Simulation summary

We ran revTPSS on a neutral Ti-on-Si antisite (site 1 of 2) in HfTiSi2O8 in I-4m2 (36-atom cell, from the pure elements) (remark: doubtful: it includes the strain energy of another functional's geometry) and found that its E_form is 0.88 eV.
When AgAu2 in Immm is calculated with DFT (LDA), the electronic DOS in a window of about ±0.2 eV centered on the Fermi energy is 0.262 states/eV per atom and the Fermi velocity averaged over the Fermi surface is 12.12 10⁵ m/s.
When a sheet of BiSbTe₃ is calculated with DFT-r2SCAN, the electron affinity χ is 4.36 eV.
We ran rSCAN on a neutral As-on-Sn antisite defect in chalcopyrite CdSnAs₂ (32-atom host supercell) and found that its theoretical HOMO-LUMO gap is 0.000 eV.
When Li21Al2Ga12 in R-3 (far pair) is calculated with PET-MAD-S 1.6 (machine-learned potential), the pair association energy (negative favors association) is -0.003 eV.
We ran DFT-PBE on the (10-10) surface of wurtzite InN in P63mc (12.3 Å film) and found that its electron affinity χ is 4.66 eV. In experiments on InN (P63mc), the electron affinity is 5.7 eV.
When ZrPtS2Se2 in Pm is calculated with r2SCAN+rVV10, the hole eff. mass (directional harmonic avg.) is 0.726 m_e.
We ran MACE-MPA-0 (machine-learned potential) on a Cl-on-Se substitution in a sheet of WSeTe (1 of 12 replaced) and found that its substitutional energy is 0.28 eV.
When the (101̄0) face of wurtzite AlN (film thickness 10.8 Å) is calculated with HSE06@PBE, the theoretical minimum direct band gap is 4.039 eV. In experiments on bulk AlN (2H, P63mc), the band gap is 6.2 eV (300 K).
We ran vdW-DF on the (0001) face of beta-Si₃N₄ (film thickness 5.9 Å) (remark: doubtful: it includes the strain energy of another functional's geometry) and found that its surface energy is 2.75 J m⁻². Measurements on Si3N4 (phase not stated) find a mean surface energy of 1.8 J/m² (clean powder).
We ran HSE06@PBE on the (001) face of scheelite-type PbWO₄ (film thickness 9.2 Å) and found that its theoretical energy gap is 4.69 eV. As measured, bulk PbWO4 (I41/a) has an optical gap of 4.3 eV (exciton peak from polarized reflectivity).
When the (010) face of tantalum tungsten silicide (TaWSi₄) in Cmmm, orthorhombic (film thickness 4.0 Å) is calculated with SevenNet-l3i5 (machine-learned potential), the surface energy is 1.17 J m⁻².
We ran DFT-PBE on the (110) face of antifluorite Na₂Se (film thickness 9.7 Å) and found that its ionization potential is 4.60 eV.
We ran LAK on indium bromide (InBr₃) in C2/m, monoclinic and found that its average electron effective mass is 0.40 m_e.
We ran MEAM (force field) on the (111) face of face-centered cubic Rh (film thickness 10.9 Å) and found that its surface energy is 2.60 J m⁻².
We ran DFT-PBEsol on the (001) surface of monoclinic HfO2 in P21/c (5.2 Å film) and found that its ionization potential is 7.18 eV.